First-principles data

Within rev-vdW-DF2, a sheet of tetragonal PbSnO2 (No. 99) (3-layer slab) (remark: doubtful: the gap is so narrow that the bands may be crossed or inverted) is found to have a calculated energy gap of 0.04 eV.
Within HSE06, the (010) face of orthorhombic HfSnO4 (No. 65) (13.8 Å thick layer) is found to have a calculated energy gap of 3.35 eV.
Within PBE, the (11-20) face of trigonal ScGaN2 (No. 156) (10.2 Å thick layer) is found to have a calculated energy gap of 1.85 eV.
Within r²SCAN, the (110) face of tetragonal Pt2CdZn (No. 123) (8.2 Å thick layer) is found to have a calculated energy gap of 0.00 eV.
Within PBE+D3(BJ), a sheet of monoclinic diphosphorus triselenide (No. 14) (2-layer slab) is found to have a calculated energy gap of 1.59 eV.
Within HSE06, trigonal Cu6In3ScGa2O12 (No. 162) is found to have a calculated energy gap of 1.99 eV.
Measurements on bulk ZnSnO3 (R-3) find an optical gap of 3.7 eV (at an unstated temperature, by optical absorption). The (100) face of monoclinic zinc tin trioxide (No. 12) (12.6 Å thick layer) was studied in PBE, where its calculated energy gap equals 0.57 eV.
orthorhombic IrNiGeSi (No. 25) was studied in r²SCAN, where its calculated energy gap equals 0.00 eV.
monoclinic WMoTe4 (No. 11) was studied in r2SCAN+D3(BJ), where its calculated energy gap equals 0.00 eV.
The (11-20) face of rhombohedral Fe2Ni2AsP (No. 166) (5.6 Å thick layer) was studied in PW91, where its calculated energy gap equals 0.00 eV.
Within PBE, monoclinic Hg4SeSTe2 (No. 6) is found to have a calculated energy gap of 0.00 eV.
Experiment gives bulk MgSiO3 (enstatite, Pbca) a band gap of 8.8 eV (300 K, normal-incidence specular reflectance). Within HSE06@PBE, the (100) face of monoclinic magnesium metasilicate (No. 12) (6.3 Å thick layer) is found to have a calculated energy gap of 6.59 eV.
Within HSE06, triclinic ScInGeSiO7 (No. 1) is found to have a calculated energy gap of 5.17 eV.
Measurements on GaS (3-layer polytype, R-3m) find a band gap of 2.55 eV (film, room-temperature photoluminescence). A sheet of rhombohedral gallium monosulfide (No. 166) (1 monolayer) was studied in r2SCAN+D3(BJ), where its calculated energy gap equals 2.93 eV.
The (11-20) face of trigonal SnSi3 (No. 156) (4.1 Å slab, dangling bonds saturated with H) was studied in HSE06, where its calculated energy gap equals 3.41 eV.
In experiments on bulk ZrO2 (P21/c), the band gap is 5.5 eV. The (001) face of m-zirconium(IV) oxide (5.3 Å thick layer) was studied in LDA, where its calculated energy gap equals 3.79 eV.